[DFT-PBEsol] B4 zinc monoxide (remark: without LO-TO splitting): highest zone-center phonon = 530 cm⁻¹; vs measured: highest zone-centre phonon = 551.7 cm⁻¹ (single crystal, 10 K, inelastic neutron scattering)
[DFT-r2SCAN] B1 gallium monophosphide (remark: without LO-TO splitting): highest zone-center phonon = 128 cm⁻¹; vs measured: GaP (zinc blende, F-43m): highest zone-centre phonon = 367 cm⁻¹ (Raman spectroscopy)
[r2SCAN+rVV10] Hf2S2SeTe (space group P3m1) (remark: without LO-TO splitting): highest zone-center phonon = 309 cm⁻¹
[PET-OMat-S (machine-learned potential)] L12 Ni₃Mn (space group No. 221), uniaxial strain ∥ [001]: +2%, transverse dimensions constant (remark: without LO-TO splitting): highest zone-center phonon = 277 cm⁻¹
[PET-MAD-S 1.6 (machine-learned potential)] Ti3WPd2 (space group Cmmm), at 1.5 GPa (remark: without LO-TO splitting): highest zone-center phonon = 270 cm⁻¹
[DFT-PBEsol] AlCd₂NaS₄ (space group No. 121) (remark: without LO-TO splitting): highest zone-center phonon = 438 cm⁻¹
[DFT-PBEsol] CdSbP (space group C2), +1.5% uniaxial strain along [100], other dimensions held (remark: without LO-TO splitting): highest zone-center phonon = 415 cm⁻¹
[DFT-PBEsol] Cu₅Co₄ (space group No. 139), cell parameters taken from Co₄Pt₅ (remark: without LO-TO splitting): highest zone-center phonon = 181 cm⁻¹
[DFT (LDA)] Ca₂TeCl₂ (space group No. 164) (remark: without LO-TO splitting): highest zone-center phonon = 228 cm⁻¹
[DFT-r2SCAN] ZnHg₂Se₂Te (space group No. 119) (remark: without LO-TO splitting): highest zone-center phonon = 184 cm⁻¹
[GFN1-xTB (tight binding)] SnSi3 (space group Cm) (remark: without LO-TO splitting): highest zone-center phonon = 477 cm⁻¹
[DFT-PBEsol] SrOsRuO6 (space group P312) (remark: doubtful: the cells may be in different spin or electronic states, so their differences needn't come from the stated change; without LO-TO splitting): highest zone-center phonon = 678 cm⁻¹
[DFT-r2SCAN] HgCd₄S₄Te (space group No. 44) (remark: without LO-TO splitting): highest zone-center phonon = 273 cm⁻¹
[DFT-HSE06] ZrHfY₄N₆ (space group No. 12) (remark: without LO-TO splitting): highest zone-center phonon = 583 cm⁻¹
[DFT-PBEsol] CsMgRbF₄ (space group No. 107) (remark: without LO-TO splitting): highest zone-center phonon = 430 cm⁻¹
[DFT-PBEsol] Mo₂B₃ (space group No. 44) (remark: without LO-TO splitting): highest zone-center phonon = 815 cm⁻¹
[DFT-PBEsol] Sn₄PbTe₅ (space group No. 12) (remark: without LO-TO splitting): highest zone-center phonon = 118 cm⁻¹
[DFT-PBEsol] B₄N₂PAs (space group No. 156), under an applied pressure of 12 GPa (remark: without LO-TO splitting): highest zone-center phonon = 1020 cm⁻¹
[DFT-PBEsol] PbZnAsSb (space group No. 9), cell parameters taken from ZnSnAsSb (remark: without LO-TO splitting): highest zone-center phonon = 258 cm⁻¹
[DFT (LDA)] 2H graphite (carbon), uniaxial strain ∥ [11̄00]: +2%, transverse dimensions constant (remark: doubtful; without LO-TO splitting): highest zone-center phonon = 1576 cm⁻¹; vs measured: unstrained C (hexagonal graphite, P63/mmc): highest zone-centre phonon = 1588 cm⁻¹ (infrared spectroscopy)
[PET-OMat-S (machine-learned potential)] CdSrBaAs₂ (space group No. 36), (001) biaxial strain, ε = -2% (remark: without LO-TO splitting): highest zone-center phonon = 173 cm⁻¹
[EAM (force field)] Cu₂Ta (space group No. 139) (remark: without LO-TO splitting): highest zone-center phonon = 232 cm⁻¹
[PET-OMat-S (machine-learned potential)] SnWS₂Te₂ (space group No. 5) (remark: without LO-TO splitting): highest zone-center phonon = 455 cm⁻¹
[PET-OMat-S (machine-learned potential)] ZnCoRe₂ (space group No. 99) (remark: without LO-TO splitting): highest zone-center phonon = 221 cm⁻¹